DFT results

NEVPT2 predicts that CrVO4-type aluminum orthophosphate has a Cr³⁺ ⁴T2 band energy of 1.91 eV and a ⁴A2→⁴T1(F) transition energy of Cr³⁺ of 3.06 eV.
DFT-r2SCAN predicts that tetragonal K₂Na₅O₂Cl₃ [I4/mmm] has a ΔHf of -1.8 eV per atom.
DFT-r2SCAN gives InAlO3 [R3m] a total magnetic moment per atom of 0.0 μB/atom.
HSE06+D3 predicts that chalcopyrite copper gallium selenide [I4̄2d] has an average volume per atom of 21 Å3/atom. Measurements on CuGaSe2 (I-42d) find a volume of 21.76 Å³/atom (293 K, diffraction).
DFT-r2SCAN predicts that tetragonal ordered Sr₀.₂Ca₀.₈O [I4/m] has an energy above the convex hull of competing phases of 24 meV atom⁻¹.
r²SCAN+rVV10 predicts that K2Ag3Ca3Br11 [Cm] has an average volume per atom of 29 Å3/atom.
DFT-r2SCAN predicts that orthorhombic TmPdAl [Pnma] (remark: 4f levels left out) has a calculated energy gap of 0.0 eV.
DFT-r2SCAN gives ε-niobium mononitride [P6₃/mmc] an average volume per atom of 11 Å3/atom. Measurements on NbN (Fm-3m) find a volume of 10.47 Å³/atom (diffraction).
RPBE predicts that Cu(111) at +1% strain, 300 °C, 3000 Pa has a lowest swap energy with the first subsurface layer of 0.00 eV and an activation energy for O + H of 1.06 eV.
DFT-r2SCAN gives the (100) surface of LaRuGe3 [I4mm] a surface energy σ of 1.2 J/m².
DFT-r2SCAN predicts that orthorhombic Gd₃Pt [Pnma] has a D_calc of 9.58 g/cm³, an energy above the convex hull of competing phases of 19 meV atom⁻¹, a cohesive energy of 5.13 eV per atom and a density of states at the Fermi level of 0.86 per eV per atom.
DD-r²SCANH gives O3-NaScO₂ [R3̄m] a calculated energy gap of 7.3 eV.